Simulation summary

With DFT-LDA, we obtain for α-CF4 in C2/c a mean atomic volume of 11.3 A^3/atom. In the lab, it shows a volume of 13.32 Å³/atom (diffraction). With PET-OMat-S (machine-learned potential), we obtain for In5GaAs3Sb3 in Pmm2 a mean atomic volume of 31.9 A^3/atom. Calculations on MoV2O6 in P-31m (biaxial ε_∥ = +2.4%, (0001) plane) with DFT (PBEsol) yield a mean atomic volume of 10.2 A^3/atom. Calculations on Zr3CO in R-3 with MS0 yield a mean atomic volume of 14.9 A^3/atom.